Calculated properties

Formula	Space group	System	Functional	Remark	Magnetic moment per atom [μB per atom]	experimental value
(110) Ti2AgZn surface	P4/mmm	6.0 Å slab	GGA-PBEsol	-	0.07	-
(11-20) CoAl3 surface	R-3m	4.2 Å slab	GGA-PBEsol	-	0.32	-
CoNiBr4	C2/m	-	LDA	-	0.73	-
(110) monoclinic Cr3Se4 surface	-	3.5 Å slab	RPBE	-	1.43	-
Ir2P	-	(111) film, about 10 Å thick, with Co for the outermost Ir	GGA-PBE	-	0.26	-
cubic perovskite barium ruthenate	Pm-3m	-	GGA-PBEsol	-	0.30	saturation moment per atom = 0.16 μB (3C cubic perovskite)
ordered TiCl1.5I1.5	Pm	-	PBE+D3(BJ)	-	0.03	-
Co6Pd	C2/m	-	GGA-PBEsol	-	1.47	-
(110) MnNiAs surface	F-43m	4.0 Å slab	GGA-PBE	-	1.39	-
FePt2Ag	C2/m	-	WC	-	1.02	-
(100) ThFe2CSi surface	Cmcm	7.7 Å slab	GGA-PBEsol	-	0.26	-
kappa-Fe3AlC	Pm-3m	-	GGA-PBE	-	0.52	-
MnPtSe4	-	nanosheet	GGA-PBE	-	0.50	-
CrF3	R-3c	-	HSE06	-	0.75	-
TiNbO4	I-4m2	-	r²SCAN+rVV10	-	0.12	-
(0001) dhcp cobalt surface	-	14.1 Å slab	LDA	-	1.62	-
(0001) ilmenite-type nickel(II) titanate surface	-	13.8 Å slab	GGA-PBE	-	0.40	-
FeO (ferrous oxide)	P42/mmc	(101)-oriented surface, 9.9 Å slab	GGA-PBE	not the ground state	1.50	-
Ta2NbCr3N6	P31m	-	SCAN	-	0.38	-
CaNiPI	R3m	nanosheet, 2L	LDA	-	0.00	-
(001) Fe4Co surface	I4/mmm	14.1 Å slab	GGA-PBEsol	-	2.44	-
MnPdSi	P-62m	-	LDA	-	0.98	-
Fe (iron)	-	slab model of the (111) surface, thickness ≈ 8 Å, Co substituted for the outermost Fe	GGA-PBE	-	1.64	-
(111) L12 Ni3Fe surface	-	4.0 Å slab	vdW-DF-C09	-	1.16	-